Calculated properties

We ran r²SCAN on hexagonal V4C2PS (P-6m2) and found that its lattice parameter a is 3.091 Å, its lattice parameter c is 10.75 Å, its mass per unit volume is 5.432 g/cm³ and its mean nearest-neighbor separation is 2.152 Å. When tetragonal Ag-Cu-In compound Ag2CuIn (P4/mmm) is calculated with r²SCAN, the lattice parameter a is 4.015 Å, the lattice parameter c is 4.196 Å, the mass per unit volume is 9.673 g/cm³ and the mean nearest-neighbor separation is 2.839 Å. When rhombohedral strontium calcium tin sulfide Sr3Ca3SnS8 (R-3m) is calculated with r²SCAN, the lattice parameter a is 8.172 Å, the lattice parameter c is 20.49 Å, the mass per unit volume is 3.188 g/cm³, the mean nearest-neighbor separation is 2.767 Å, the minimum distance from S to its nearest neighbors is 2.616 Å and the longest center-to-vertex distance in the S coordination polyhedron is 2.985 Å. When monoclinic Sn2Si3Ge3 (Pm) (+2% uniaxial strain along [001]) is calculated with r²SCAN, the lattice parameter a is 6.745 Å, the unit-cell parameter b is 4.061 Å, the lattice parameter c is 7.222 Å, the mass per unit volume is 4.529 g/cm³, the mean nearest-neighbor separation is 2.461 Å and the minimum distance from Ge to its nearest neighbors is 2.406 Å. We ran HSE on rhombohedral HgCd4S4Se (R3m) and found that its lattice parameter a is 4.203 Å, its lattice parameter c is 51.49 Å, its mass per unit volume is 5.423 g/cm³ and its mean nearest-neighbor separation is 2.560 Å. We ran r²SCAN on trigonal CoLaPoO6 (P312) (+3% biaxial strain in the (0001) plane) and found that its lattice parameter a is 5.346 Å, its lattice parameter c is 5.083 Å, its mass per unit volume is 6.637 g/cm³, its mean nearest-neighbor separation is 2.000 Å, its minimum distance from La to its nearest neighbors is 2.464 Å and its longest center-to-vertex distance in the La coordination polyhedron is 2.464 Å. When rhombohedral lutetium thallium selenide LuTlSe2 (R-3m) is calculated with GGA-PBEsol, the lattice parameter a is 4.029 Å, the lattice parameter c is 22.90 Å, the mass per unit volume is 8.314 g/cm³ and the mean nearest-neighbor separation is 2.911 Å. Experiment gives it a = 4.066, c = 23.177 Å (powder XRD). When AlB3N4 (Pm) is calculated with r²SCAN+rVV10, the lattice parameter a is 4.462 Å, the unit-cell parameter b is 2.623 Å, the lattice parameter c is 5.209 Å, the mass per unit volume is 3.175 g/cm³, the mean nearest-neighbor separation is 1.537 Å and the β (conventional cell) is 97.87 degrees. We ran r²SCAN on tetragonal magnesium zinc selenide MgZn2Se3 (I-4m2) (-1% biaxial strain in the (001) plane) and found that its lattice parameter a is 4.024 Å, its lattice parameter c is 17.52 Å, its mass per unit volume is 4.587 g/cm³, its mean nearest-neighbor separation is 2.472 Å, its minimum distance from Mg to its nearest neighbors is 2.546 Å and its longest center-to-vertex distance in the Mg coordination polyhedron is 2.546 Å. When tetragonal strontium palladium copper germanide SrPdCuGe2 (I-4m2) (at 16 GPa) is calculated with r²SCAN, the lattice parameter a is 4.129 Å, the lattice parameter c is 9.829 Å, the mass per unit volume is 7.983 g/cm³, the mean nearest-neighbor separation is 2.562 Å, the minimum distance from Cu to its nearest neighbors is 2.415 Å and the longest center-to-vertex distance in the Cu coordination polyhedron is 2.415 Å. When rhombohedral BaIrF6 (barium hexafluoroiridate(IV)) (R-3m) (-0.75% biaxial strain in the (11-20) plane) is calculated with r²SCAN, the lattice parameter a is 7.474 Å, the lattice parameter c is 7.196 Å, the mass per unit volume is 6.288 g/cm³, the mean nearest-neighbor separation is 2.042 Å, the minimum distance from Ba to its nearest neighbors is 2.753 Å and the longest center-to-vertex distance in the Ba coordination polyhedron is 2.858 Å. We ran HSE on monoclinic Zn2Cd3STe4 (Cm) and found that its lattice parameter a is 14.65 Å, its unit-cell parameter b is 4.421 Å, its lattice parameter c is 10.82 Å, its mass per unit volume is 5.493 g/cm³, its mean nearest-neighbor separation is 2.616 Å and its β (conventional cell) is 119.4 degrees. When tetragonal Al3PSb2 (I-4m2) (+0.5% biaxial strain in the (110) plane) is calculated with r²SCAN, the lattice parameter a is 4.204 Å, the lattice parameter c is 17.91 Å, the mass per unit volume is 3.731 g/cm³, the mean nearest-neighbor separation is 2.549 Å, the minimum distance from Al to its nearest neighbors is 2.457 Å and the longest center-to-vertex distance in the Al coordination polyhedron is 2.643 Å. When SrPdH6 (R-3m) (-0.75% uniaxial strain along [0001]) is calculated with r²SCAN, the lattice parameter a is 4.836 Å, the lattice parameter c is 12.24 Å, the mass per unit volume is 4.023 g/cm³, the mean nearest-neighbor separation is 1.749 Å, the minimum distance from H to its nearest neighbors is 1.617 Å and the longest center-to-vertex distance in the H coordination polyhedron is 1.617 Å. When orthorhombic Si4GeSn3 (Pmm2) (-0.8% biaxial strain in the (010) plane) is calculated with r²SCAN, the lattice parameter a is 4.136 Å, the unit-cell parameter b is 8.284 Å, the lattice parameter c is 5.882 Å, the mass per unit volume is 4.458 g/cm³, the mean nearest-neighbor separation is 2.481 Å and the minimum distance from Si to its nearest neighbors is 2.421 Å. When trigonal magnesium lead sulfide Mg2PbS3 (P-3m1) (+1% biaxial strain in the (0001) plane) is calculated with r²SCAN, the lattice parameter a is 3.866 Å, the lattice parameter c is 9.596 Å, the mass per unit volume is 4.707 g/cm³, the mean nearest-neighbor separation is 2.694 Å, the minimum distance from S to its nearest neighbors is 2.637 Å and the longest center-to-vertex distance in the S coordination polyhedron is 2.949 Å. We ran r²SCAN on NaBrF2 (P63/mmc) and found that its lattice parameter a is 3.765 Å, its lattice parameter c is 11.78 Å, its mass per unit volume is 3.235 g/cm³, its mean nearest-neighbor separation is 2.088 Å, its minimum distance from Br to its nearest neighbors is 1.992 Å and its longest center-to-vertex distance in the Br coordination polyhedron is 1.992 Å. We ran rVV10 on Zr3STe5 (P3m1) and found that its lattice parameter a is 3.958 Å, its lattice parameter c is 19.89 Å, its mass per unit volume is 5.808 g/cm³ and its mean nearest-neighbor separation is 2.860 Å. We ran r²SCAN+D3(BJ) on monoclinic hafnium zirconium sulfide HfZrS4 (P2/m) (-0.8% biaxial strain in the (001) plane) and found that its lattice parameter a is 5.804 Å, its unit-cell parameter b is 3.616 Å, its lattice parameter c is 6.325 Å, its mass per unit volume is 4.978 g/cm³, its mean nearest-neighbor separation is 2.537 Å and its minimum distance from S to its nearest neighbors is 2.532 Å. We ran r²SCAN on monoclinic thallium copper oxide TlCu3O2 (P2) (at 5 GPa) (remark: doubtful: two programs disagree under PBEsol) and found that its lattice parameter a is 4.170 Å, its unit-cell parameter b is 4.052 Å, its minimum distance from Tl to its nearest neighbors is 2.650 Å and its longest center-to-vertex distance in the Tl coordination polyhedron is 2.826 Å. When trigonal GaB2P3 (P3m1) (-0.8% biaxial strain in the (0001) plane) is calculated with r²SCAN, the lattice parameter a is 3.384 Å, the lattice parameter c is 8.542 Å, the mass per unit volume is 3.612 g/cm³, the mean nearest-neighbor separation is 2.019 Å, the minimum distance from Ga to its nearest neighbors is 2.212 Å and the longest center-to-vertex distance in the Ga coordination polyhedron is 2.330 Å. We ran r²SCAN on monoclinic yttrium indium copper oxide Y2InCu3O6 (C2/m) (at 8 GPa) and found that its lattice parameter a is 5.849 Å, its unit-cell parameter b is 10.13 Å, its lattice parameter c is 5.997 Å, its mass per unit volume is 5.732 g/cm³, its mean nearest-neighbor separation is 1.895 Å and its minimum distance from O to its nearest neighbors is 1.790 Å. When Ni5GaAs (P4/mmm) is calculated with r²SCAN, the lattice parameter a is 3.628 Å, the lattice parameter c is 6.329 Å, the mass per unit volume is 8.732 g/cm³ and the mean nearest-neighbor separation is 2.371 Å. We ran r²SCAN on monoclinic indium zirconium fluoride In2ZrF6 (C2/m) (+2% uniaxial strain along [100]) and found that its lattice parameter a is 7.009 Å, its unit-cell parameter b is 7.652 Å, its lattice parameter c is 7.028 Å, its mass per unit volume is 4.100 g/cm³, its mean nearest-neighbor separation is 2.129 Å and its minimum distance from In to its nearest neighbors is 2.516 Å. We ran GGA-PBEsol on CuAu-I AlGaAs2 (at 1 GPa) and found that its lattice parameter a is 3.996 Å, its lattice parameter c is 5.638 Å, its mass per unit volume is 4.548 g/cm³, its mean nearest-neighbor separation is 2.445 Å, its minimum distance from As to its nearest neighbors is 2.445 Å and its longest center-to-vertex distance in the As coordination polyhedron is 2.445 Å. When rhombohedral vanadium niobium molybdenum phosphide VNbMoP3 (R3) (-0.8% biaxial strain in the (0001) plane) is calculated with r²SCAN, the lattice parameter a is 5.573 Å, the lattice parameter c is 9.681 Å, the mass per unit volume is 6.364 g/cm³, the mean nearest-neighbor separation is 2.441 Å, the minimum distance from Nb to its nearest neighbors is 2.467 Å and the longest center-to-vertex distance in the Nb coordination polyhedron is 2.488 Å. When tetragonal Ti2SiC (P4/mmm) is calculated with r²SCAN, the lattice parameter a is 3.340 Å, the lattice parameter c is 4.765 Å, the mass per unit volume is 4.244 g/cm³, the mean nearest-neighbor separation is 2.361 Å, the minimum distance from C to its nearest neighbors is 2.361 Å and the longest center-to-vertex distance in the C coordination polyhedron is 2.383 Å. We ran r²SCAN+D3(BJ) on triclinic C2F6O3 (P-1) (at 3 GPa) and found that its lattice parameter a is 4.488 Å, its unit-cell parameter b is 7.010 Å, its lattice parameter c is 7.366 Å, its mass per unit volume is 2.729 g/cm³, its mean nearest-neighbor separation is 1.343 Å and its minimum distance from O to its nearest neighbors is 1.385 Å. When orthorhombic SrO2 (strontium peroxide) (Immm) (at 5 GPa) is calculated with HSE, the lattice parameter a is 4.158 Å, the unit-cell parameter b is 4.327 Å, the lattice parameter c is 4.834 Å, the mass per unit volume is 4.567 g/cm³, the mean nearest-neighbor separation is 1.822 Å and the minimum distance from Sr to its nearest neighbors is 2.522 Å. Measurements on SrO2 (tetragonal, I4/mmm) at ambient pressure find a density of 4.7 g/cm³. When tetragonal strontium calcium telluride SrCaTe2 (P4/mmm) is calculated with r²SCAN, the lattice parameter a is 4.640 Å, the lattice parameter c is 6.561 Å, the mass per unit volume is 4.501 g/cm³ and the mean nearest-neighbor separation is 3.281 Å. When orthorhombic Zr2Br5Cl (Amm2) is calculated with r²SCAN+D3(BJ), the lattice parameter a is 6.236 Å, the unit-cell parameter b is 11.74 Å, the lattice parameter c is 6.662 Å, the mass per unit volume is 4.205 g/cm³, the mean nearest-neighbor separation is 2.638 Å and the mean Zr–neighbor distance (8 nearest neighbors) is 2.783 Å. We ran r²SCAN on tetragonal Co-Ni-Ga compound CoNiGa2 (P4/mmm) and found that its lattice parameter a is 4.023 Å, its lattice parameter c is 2.937 Å, its mass per unit volume is 8.984 g/cm³, its mean nearest-neighbor separation is 2.490 Å and its mean Ga–neighbor distance (8 nearest neighbors) is 2.490 Å.